Simulation summary

r²SCAN predicts that cubic nickel germanide in P2₁3, cubic (remark: doubtful) has an electron-phonon interaction constant lambda of 0.194 and a mean free path of electrons at 300 K of 7.431 nm. r²SCAN gives orthorhombic TaMo₅ in Cmmm, orthorhombic ((001) in-plane biaxial strain of +2%) a volume of 16.3 Å3/atom. r²SCAN predicts that hexagonal AlB₂N₃ in P6₃mc, hexagonal ((0001) in-plane biaxial strain of -1%) has a min. optical phonon freq. at Γ (imag. as negative) of 127.4 cm-1, a directionally averaged lattice thermal conductivity κL at 300 K of 117.2 W/m-K, a basal-plane (⊥ c) lattice thermal conductivity at T = 300 K of 139.0 W/m-K, a κL,c(300 K) of 73.61 W/m-K and an average κL at 300 K (isotopically pure) of 125.7 W/m-K. HLE17 predicts that trigonal RbScSbH in P3m1, trigonal has a calculated bandgap energy of 1.70 eV. HSE predicts that monoclinic MgCd₂ZnSO₃ in Pm, monoclinic has a min. optical phonon freq. at Γ (imag. as negative) of 66.28 cm-1. r²SCAN gives Sr3CaPt4Ga2 in C2 a D(E) averaged from about 0.4 eV below to about 0.4 eV above EF of 0.413 states/eV per atom, a maximum zone-centre phonon frequency ω_max of the modelled cell of 211.6 cm-1 and an energy relative to the composition-weighted average of Ca₂Pt₂Ga and Sr₂Pt₂Ga in their Immm forms of 7.777 meV/atom. r2SCAN+SOC predicts that tetragonal Co₂NiAl in P4/mmm, tetragonal (-3% [110] uniaxial strain) has a magnetic moment of 0.78 Bohr magnetons per atom. GGA-PBEsol predicts that rhombohedral LuAuO₂ in R-3m, rhombohedral has a G_Hill of 31.44 GPa, an E_Hill of 87.42 GPa, an elastic stiffness constant C11 of 182.9 GPa, an elastic stiffness constant C12 of 68.36 GPa and an elastic stiffness constant C13 of 110.0 GPa. HSE06+D3(BJ) gives monoclinic ordered GeTe₁.₅Se₀.₅ in Cm, monoclinic a volume of 30.9 Å3/atom. GGA-PBEsol gives tetragonal MgMoIr₂ in P4/mmm, tetragonal (remark: without LO-TO splitting) a highest optical phonon frequency at Γ of 307 cm-1. LAK gives trigonal MnHfSb₂ in P-3m1, trigonal a magnetic moment of 1.07 Bohr magnetons per atom. MACE-MPA-0+D3(BJ) (machine-learned potential) predicts that orthorhombic TiSn₃O₈ in Immm, orthorhombic has a volume of 11.9 Å3/atom. DFT-LDA gives tetragonal Cu₂MnSiSe₄ in I-42m, tetragonal a magnetic moment of 0.62 Bohr magnetons per atom. DD-r2SCANH predicts that monoclinic Na₂HfCl₂Br₄ in C2/m, monoclinic (at the lattice parameters of In₂HfCl₂Br₄) has a calculated min. direct gap of 6.072 eV. GGA-PBEsol gives trigonal scandium oxysulfide in P-3m1, trigonal (remark: without LO-TO splitting) a highest optical phonon frequency at Γ of 503 cm-1. DD-r2SCANH gives orthorhombic HfTi₂GeO₈ in Imm2, orthorhombic (at the lattice parameters of HfSn₂GeO₈) a calculated bandgap energy of 3.26 eV. r²SCAN predicts that Ba3Sc4O9 in R-3 has a volume of 14.4 Å3/atom. HISS gives ScRhPt2 in P4/mmm a K0 of 227 GPa. GGA-PBEsol gives tetragonal TiNb₅Sb₂ in P-4m2, tetragonal (remark: without LO-TO splitting) a highest optical phonon frequency at Γ of 231 cm-1. PBEsol+SOC predicts that Ag2MnSnS4 in I-42m has a magnetic moment of 0.00 Bohr magnetons per atom. LDA+U+SOC predicts that PbWF6 in R-3 has a D(E) averaged from about 0.2 eV below to about 0.2 eV above EF of 1.182 states/eV per atom. r²SCAN gives orthorhombic MgCu₂SiS₄ in Pmn2₁, orthorhombic ((010) in-plane biaxial strain of -1.2%) an a-axis length of 7.453 Å, a b lattice parameter of 6.481 Å, a lattice parameter c of 6.096 Å, a theoretical density of 3.470 g/cm³, an average nearest-neighbor distance of 2.207 Å and a shortest S–neighbor distance in the first coordination shell of 2.134 Å. Experimentally, MgCu2SiS4 (Pmn21) has a = 7.563, b = 6.448, c = 6.179 Å (293 K, diffraction, on the paper's own axes). Experimentally, unstrained MgCu2SiS4 (orthorhombic, Pmn21) has a density of 3.392 g/cm³ (from X-ray cell). r²SCAN predicts that rhombohedral RbLi₂YCl₆ in R-3, rhombohedral (under 4 GPa pressure) has a calculated bandgap energy of 5.72 eV. rev-vdW-DF2 predicts that orthorhombic Ca₂Rh₃Pt₂B₄ in Fmmm, orthorhombic has a volume of 14.0 Å3/atom.